DFT results

[PBEsol] orthorhombic Cu3Ge (remark: without LO-TO splitting): ω_max(Γ) = 244 cm⁻¹
[PET-OMat-S (machine-learned potential)] SrSnSSe (Pmm2): enthalpy of formation = -1.25 eV atom⁻¹
[r2SCAN] GaAlB3N5 (R3m), (0001)-plane biaxial strain: -0.75%: lowest optical-branch frequency at the BZ center (negative for an imaginary mode) = 130.0 cm⁻¹, ⟨ε∞⟩ = 4.782, zero-frequency electronic refractive index (directional average) = 2.187, refractive index difference ne − no = 0.014
[WC] ZrTiZnN (P2/m): density of states within about 0.4 eV of the Fermi energy = 0.571 states/eV per atom
[PET-OMat-S (machine-learned potential)] WC-type RuB: volume = 10.1 Å³/atom
[r2SCAN-L] In2GeS (R-3m): enthalpy of formation = -0.19 eV atom⁻¹
[HSE06+D3(BJ)] ScFClI (R3m): volume = 21.0 Å³/atom
[PET-OMat-S (machine-learned potential)] Al5Ni (P4/mmm): volume = 14.9 Å³/atom
[SevenNet-l3i5 (machine-learned potential)] Cu2HgSiSeTe3 (Cm): volume = 27.4 Å³/atom
[PBEsol] Hf2AgNi (Amm2): lowest optical-branch frequency at the BZ center (negative for an imaginary mode) = 81.29 cm⁻¹
[revM06] CaMg2Sb2 (P-3m1): calculated Eg = 2.64 eV
[LAK] wurtzite MgTe, (0001)-plane biaxial strain: +1.5%: volume = 35.3 Å³/atom [experimental value: unstrained MgTe (P63mc): volume 33.00 Å³/atom (diffraction)]
[r2SCAN+rVV10] 2H-WTe2, -1.6% axial strain in the [0001] direction: unit-cell edge length a = 3.543 angstrom, cell length c = 13.99 angstrom, D_calc = 9.587 g cm⁻³, mean distance to the closest neighbouring atom = 2.722 angstrom, shortest Te nearest-neighbour distance = 2.722 angstrom, d_max from Te to its first coordination shell = 2.722 angstrom [experimental value: unstrained WTe2 (orthorhombic, Pmn21): density 9.43 g/cm³ (298 K)]
[HISS+SOC] Co2RhAl3 (Cmmm): calculated Eg = 0.00 eV
[rVV10] ordered SbSe1.5S0.5 (Cm): electron band mass = 0.22 mₑ
[optB88-vdW] Mg2Cd2Zn2Se5S (C2): electron band mass = 0.12 mₑ
[PBEsol] Mg4HfAg (P4/mmm): density of states within about 0.2 eV of the Fermi energy = 0.568 states/eV per atom, direction-averaged ωp = 5.256 eV, intraband plasma frequency ωp (E ∥ ab) = 5.611 eV, unscreened plasma frequency along c = 4.463 eV, orientation-averaged ρλ product = 11.47 10⁻¹⁶ Ω m², bulk resistivity × MFP, basal plane = 10.18 10⁻¹⁶ Ω m²
[HSE06] CaMgScAg3 (I4/mmm): enthalpy of formation = -0.23 eV atom⁻¹
[PBEsol] CdInGaSe2Te2 (C2), -1.2% axial strain in the [001] direction: strain-induced change in total energy = 0.381 meV/atom, longitudinal stress in uniaxial tension (+) or compression (−) = -0.334 GPa
[r2SCAN+SOC] fluorite-type AuIn2, (110)-plane biaxial strain: +1%: density of states within about 0.2 eV of the Fermi energy = 0.331 states/eV per atom, ⟨vF⟩ = 11.42 10⁵ m/s, strain-induced change in total energy = 0.819 meV/atom, average in-plane stress (tensile positive) = 0.864 GPa
[PBEsol] NaAsS2 (C2/c): volume = 21.8 Å³/atom [experimental value: NaAsS2 (P21/c): volume 23.00 Å³/atom (diffraction)]
[HSE06] ordered Rb2S0.5Se0.5 (R-3m), keeping the K4SSe lattice: calculated Eg = 3.17 eV
[r2SCAN+D3(BJ)] GaSF (R3m), at 8 GPa: volume = 16.4 Å³/atom
[PBEsol] delafossite CuGaO2 (R-3m): lowest optical-branch frequency at the BZ center (negative for an imaginary mode) = 130.1 cm⁻¹